## cubic perovskite barium zirconium oxide
RPBE results
volume: 15 Å³ per atom
experimental value: volume = 14.73 Å³/atom (diffraction)

## cubic AgCu2Ti [F-43m, no. 216]
DFT-PBEsol results
density of states within about 0.2 eV of the Fermi level: 0.803 states/eV per atom
mean Fermi velocity: 3.170 10⁵ m/s

## trigonal Sc3InGa2N6 [P3m1, no. 156], under biaxial strain of -1.2% in the (0001) plane
DFT-PBEsol results
lowest optical phonon at the zone centre (negative if imaginary): 76.20 cm⁻¹
mean electronic relative permittivity: 9.514
long-wavelength refractive index (mean over directions): 3.084

## monoclinic sodium metathioborate [P21/c, no. 14], under biaxial strain of +1.5% in the (001) plane
DFT-PBEsol results
hole mass (harmonic mean over directions): 0.736 m_e
energy relative to the unstrained cell: 1.073 meV/atom
mean in-plane stress, positive in tension: 0.566 GPa

## rhombohedral MgZnO2 [R3m, no. 160]
DFT-PBE results
volume: 12 Å³ per atom

## ScInAl2O6 [R3]
revTPSS results
remark: doubtful: it includes the strain energy of another functional's geometry
energy of formation: -2.8 eV per atom

## trigonal In5GaPAs5 [P3m1, no. 156]
DFT (r2SCAN) results
lattice constant a: 4.244 Å
lattice constant c: 20.85 Å
density: 5.356 g/cm³
mean distance to the nearest neighbour: 2.581 Å

## monoclinic Cu2TlSe2O10 [C2/m, no. 12], under biaxial strain of -1.5% in the (001) plane
SevenNet-0 (machine-learned potential) results
remark: doubtful: it relaxed to a cell whose proportions differ from the given one's by over 8%
volume: 17 Å³ per atom

## cubic TiMo6Al [Pm-3, no. 200], uniaxial strain ∥ [111]: -3%
PET-OMat-S (machine-learned potential) results
energy relative to the unstrained cell: 10.50 meV/atom
uniaxial stress, positive in tension: -7.035 GPa

## FeSi-type osmium monosilicide [P213, no. 198]
CHGNet 0.3.0 (machine-learned potential) results
shear modulus (Hill average): 22.85 GPa
Young's modulus (Hill average): 65.91 GPa
elastic constant C11: 212.5 GPa
elastic constant C12: 178.1 GPa
elastic constant C44: 27.63 GPa
Poisson's ratio (Hill average): 0.442

## rhombohedral Mg2AsI [R3m, no. 160], uniaxial strain ∥ [11-20]: -3%
HSE06@PBE results
calculated smallest direct gap: 1.367 eV

## orthorhombic K4Cl3Br [Pmmm, no. 47], under biaxial strain of -1.2% in the (010) plane
DFT (LDA) results
lattice constant a: 3.651 Å
lattice constant b: 5.278 Å
lattice constant c: 10.31 Å
density: 2.865 g/cm³
mean distance to the nearest neighbour: 3.130 Å
shortest distance from K to its first shell of neighbours: 3.087 Å

## tetragonal Zr2InBiTe2 [P-4m2, no. 115]
DFT-PBEsol results
remark: doubtful
density of states within about 0.2 eV of the Fermi level: 0.242 states/eV per atom

## rhombohedral Cd3Mn3B4O12 [R3, no. 146]
DFT (r2SCAN) results
largest spin moment on one atom: 4.520 μB

## monoclinic magnesium metasilicate [C2/m, no. 12]
MACE-MPA-0 (machine-learned potential) results
volume: 9 Å³ per atom
experimental value: MgSiO3 (Pbca): volume = 10.41 Å³/atom (diffraction)

## rhombohedral In2PSb [R3m, no. 160]
PET-MAD-S 1.6+D3(BJ) (machine-learned potential) results
volume: 30 Å³ per atom

## orthorhombic HfSnO4 [Cmmm, no. 65]
DFT (r2SCAN) results
energy relative to the R-3m structure: -167.6 meV/atom

## carbon, two-dimensional crystal, +2% in-plane uniaxial strain perpendicular to the shortest lattice vector
AM05 results
remark: doubtful; without LO-TO splitting
top optical phonon: 1564 cm⁻¹

## TiSn3O8 [I-42m]
DFT-PBEsol results
calculated smallest direct gap: 2.014 eV

## AgSbSe2 [R-3m], on the lattice of AgAsSe2
DFT-PBEsol results
mean distance to the nearest neighbour: 2.712 Å
mean distance from the Sb site to its 6 nearest neighbours: 2.797 Å

## GaSe [I4/mcm], +2.4% uniaxial strain along [110]
DFT (LDA) results
calculated band gap: 0.0 eV
experimental value: unstrained GaSe (phase not stated): band gap = 2.05 eV (298 K)

## elpasolite Na2LiAlH6, uniaxial strain ∥ [110]: +1%
DFT-PBEsol results
density: 1.470 g/cm³
mean distance to the nearest neighbour: 1.928 Å
shortest distance from Al to its first shell of neighbours: 1.746 Å
longest distance from Al to its first shell of neighbours: 1.754 Å
mean transverse strain: -0.172 %
experimental value: unstrained Na2LiAlH6 (Fm-3m): density = 1.405 g/cm³

## trigonal Sn2PtS6 [P-3m1, no. 164]
hybrid DFT (HSE06) results
calculated band gap: 1.4 eV

## rhombohedral HfTa2TiSi4 [R3m, no. 160]
DFT-PBEsol results
calculated band gap: 0.0 eV